| crystal | space group | system | functional | remark | result | experiment |
|---|---|---|---|---|---|---|
| ordered In₀.₄Ga₀.₂Al₀.₄P | #119 | - | r2SCAN | - | lowest zone-center optical phonon frequency (negative if imaginary) 61.68 cm⁻¹; average κ_L at 300 K 32.78 W/(m K); basal-plane (⊥ c) lattice thermal conductivity at T = 300 K 39.77 W/(m K); direction-averaged lattice contribution to the thermal conductivity at 300 K with every element isotopically pure 33.12 W/(m K) | - |
| Ga₅Al₂SbAs₆ | #160 | +3% uniaxial strain along [11-20] | r2SCAN | - | lowest zone-center optical phonon frequency (negative if imaginary) 33.21 cm⁻¹ | - |
| Cu₃BS₄ | #121 | - | MACE-MPA-0 (machine-learned potential) | - | lowest zone-center optical phonon frequency (negative if imaginary) 90.79 cm⁻¹ | - |
| B2 CoAl | Pm-3m | +2.4% shear strain between [110] and [001] | LDA | - | lowest zone-center optical phonon frequency (negative if imaginary) 333.8 cm⁻¹ | - |
| MgSn₅ | #189 | +0.75% uniaxial strain along [0001] | PBEsol | - | lowest zone-center optical phonon frequency (negative if imaginary) 25.66 cm⁻¹ | - |
| MgCdHgZnS4 | Pm | - | MACE-MPA-0 (machine-learned potential) | - | lowest zone-center optical phonon frequency (negative if imaginary) 35.07 cm⁻¹ | - |
| CsHgBiBr₃Cl₃ | #1 | on the lattice of RbHgBiBr3Cl3 | r2SCAN | - | lowest zone-center optical phonon frequency (negative if imaginary) 15.57 cm⁻¹; average high-frequency dielectric constant 3.307; static refractive index n(0) averaged over directions 1.819 | - |
| 2H delafossite cuprous aluminate | - | -3.6% biaxial strain in the (11-20) plane, other dimensions held | PBEsol | - | lowest zone-center optical phonon frequency (negative if imaginary) 39.89 cm⁻¹; average high-frequency dielectric constant 5.858; static refractive index n(0) averaged over directions 2.420 | unstrained CuAlO2 (R-3m): electronic permittivity = 3.6 (single crystal, along c, refractive index from interference fringes) |
| Pd₅Pb | #12 | - | HISS | - | lowest zone-center optical phonon frequency (negative if imaginary) 78.05 cm⁻¹ | - |
| CdSiBi₂ | #122 | - | LDA | - | lowest zone-center optical phonon frequency (negative if imaginary) 18.53 cm⁻¹ | - |
| ordered In₀.₆Ga₀.₂Al₀.₂Sb | #44 | - | r2SCAN | - | lowest zone-center optical phonon frequency (negative if imaginary) 36.98 cm⁻¹; average κ_L at 300 K 11.16 W/(m K); direction-averaged lattice contribution to the thermal conductivity at 300 K with every element isotopically pure 11.24 W/(m K) | - |
| MgAuCuSn | #216 | - | r2SCAN | - | lowest zone-center optical phonon frequency (negative if imaginary) 64.81 cm⁻¹ | - |
| Sr2Co3O5 | Immm | - | PET-OMat-S (machine-learned potential) | - | lowest zone-center optical phonon frequency (negative if imaginary) 74.23 cm⁻¹ | - |
| SnSTe | #187 | on the lattice of TiSTe | r²SCAN+rVV10 | - | lowest zone-center optical phonon frequency (negative if imaginary) 30.39 cm⁻¹ | - |
| CsCl2 | I4/mmm | - | PBEsol+D4 | - | lowest zone-center optical phonon frequency (negative if imaginary) 21.31 cm⁻¹; average high-frequency dielectric constant 3.360; static refractive index n(0) averaged over directions 1.833; birefringence (n_e − n_o) 0.722 | - |
| CaRhN | #123 | - | PBEsol | - | lowest zone-center optical phonon frequency (negative if imaginary) 162.9 cm⁻¹ | - |
| Zr₂TaSiC₄ | #156 | -1.5% biaxial strain in the (11-20) plane | PBEsol | - | lowest zone-center optical phonon frequency (negative if imaginary) 46.50 cm⁻¹ | - |
| Mg₃Sc₄Rh | #123 | - | PBEsol | - | lowest zone-center optical phonon frequency (negative if imaginary) 63.12 cm⁻¹ | - |
| zinc oxide | #216 | +2.4% uniaxial strain along [001], other dimensions held | PBEsol | - | lowest zone-center optical phonon frequency (negative if imaginary) 361.2 cm⁻¹ | - |
| ordered Hf₀.₅Zr₀.₅Ni₂B₂ | #65 | +3.6% shear strain between [001] and [010] | HSE06 | - | lowest zone-center optical phonon frequency (negative if imaginary) 144.6 cm⁻¹ | - |
| β-cristobalite-type germania | #122 | +3% biaxial strain in the (001) plane | r2SCAN | - | lowest zone-center optical phonon frequency (negative if imaginary) 148.0 cm⁻¹; average κ_L at 300 K 10.81 W/(m K); basal-plane (⊥ c) lattice thermal conductivity at T = 300 K 12.73 W/(m K) | GeO2 (P42/mnm): thermal conductivity = 52.9 W/(m K) (film, 1100 nm, along c, 300 K, time-domain thermoreflectance) |
| Sc2HfN | Immm | +2.4% biaxial strain in the (001) plane | PET-OMat-S (machine-learned potential) | - | lowest zone-center optical phonon frequency (negative if imaginary) 139.8 cm⁻¹ | - |
| LaMgPd₂Zn | #119 | - | PET-MAD-S 1.6 (machine-learned potential) | - | lowest zone-center optical phonon frequency (negative if imaginary) 85.99 cm⁻¹ | - |
| AtCl₃ | #36 | - | rVV10 | doubtful: it relaxed to a cell whose proportions differ from the given one's by over 8% | lowest zone-center optical phonon frequency (negative if imaginary) 39.47 cm⁻¹ | - |